DFT results

compound & symmetry & method & remark & bulk modulus [GPa] & expt. \\
\hline
chalcopyrite AgGaSe2 & No. 122 & B3LYP & - & 47 & bulk modulus = 54.8 GPa (chalcopyrite) \\
hcp Mg & No. 194 & r2SCAN & - & 40 & bulk modulus = 35.4 GPa (isothermal) \\
orthorhombic BeSiN2 & - & HSE06 & - & 240 & - \\
CaTi2O4-type MgCr2O4 & - & r2SCAN+rVV10 & - & 210 & bulk modulus = 185.4 GPa (with its pressure derivative fixed at 4, by x-ray diffraction under pressure) \\
chalcopyrite CuGaSe2 & - & r2SCAN, Reuss's bound at 300 K & - & 67 & bulk modulus = 71 GPa (chalcopyrite) \\
cubic KZnF3 & - & SCAN & - & 89 & bulk modulus = 79.97 GPa (perovskite, 295 K, adiabatic, ultrasonic pulse) \\
rhombohedral Bi & - & LAK & - & 20 & bulk modulus = 33 GPa (298 K) \\
layered perovskite Sr2RuO4 & I4/mmm & MS2 & - & 146 & - \\
δ′-LiAl3 & No. 221 & SCAN & - & 71 & - \\
sinoite (Si2ON2) & - & SCAN & - & 138 & - \\
chalcopyrite CdSnAs2 & - & r2SCAN & - & 55 & - \\
Mn3O4 & I41/amd & HSE06+D3 & D3 may have made this false & 151 & bulk modulus = 132.6 GPa (synchrotron X-ray diffraction to 7.2 GPa) \\